Crystal  Symmetry  System  measured  Functional  Remark  Volume [Å³ per atom]
AlLaO6Pt  No. 149  -2% (10-10) biaxial strain  -  MACE-MPA-0 (machine-learned potential)  -  13
N2Se2Sr5  No. 12  -1.5% (001) biaxial strain  -  PBEsol  -  25
CoNi3Si4  No. 26  -3% (001) biaxial strain  -  GFN1-xTB (tight binding)  doubtful: it relaxed to a cell whose proportions differ from the given one's by over 8%  13
CuIr4Ti  No. 216  -  -  r2SCAN  -  16
HfV2SnS8  P2/m  no spin  -  rVV10  -  21
Ir3Ta  No. 59  -  Ir3Ta (Pm-3m): volume 14.67 Å³/atom (diffraction)  PET-OMat-S (machine-learned potential)  -  15
Al2Ga3N2Sb3  No. 8  -  -  r2SCAN  -  20
Ge2MoSi4Ti2  No. 21  -  -  PBEsol  -  14
Al2BaCaO5  No. 8  -  -  rigid-ion Morse (force field)  -  13
chalcopyrite AgInSe2  I-42d  -  volume 27.00 Å³/atom (diffraction)  LDA  -  27
InSb2Zn2  No. 139  +1.2% (110) biaxial strain  -  PBEsol  -  24
Cd3Mg2STe4  Cm  -  -  r2SCAN  -  32
P2Pb3Se6  No. 147  -  -  SevenNet-l3i5 (machine-learned potential)  -  30
PtSc3Zn2  No. 164  -  -  r2SCAN  -  18
CuN2P  No. 122  +1.6% (100) biaxial strain  -  HSE06  -  10
GeNbPt  No. 62  -  -  HSE06  -  16